Calculated properties

* monoclinic C<sub>2</sub>IKN<sub>2</sub> (C2/m): HSE mean atomic volume 27 Å³/atom
* α-Zn3P2 (P42/nmc), -1% biaxial strain in the (001) plane: PET-OMAD-S+D3(BJ) (machine-learned potential) mean atomic volume 17 Å³/atom; vs experimental value: unstrained Zn3P2 (P42/nmc): volume = 18.59 Å³/atom (diffraction)
* monoclinic C<sub>4</sub>H<sub>8</sub>Cl<sub>2</sub>N<sub>8</sub>Zn (P2<sub>1</sub>/c), at 6 GPa: r²SCAN+D3(BJ) mean atomic volume 9 Å³/atom; vs experimental value: C4H8Cl2N8Zn (P21/c) at ambient pressure: volume = 12.12 Å³/atom (293 K, diffraction)
* MoMnIrGe (F-43m), -2% uniaxial strain along [001]: DFT-LDA mean atomic volume 13 Å³/atom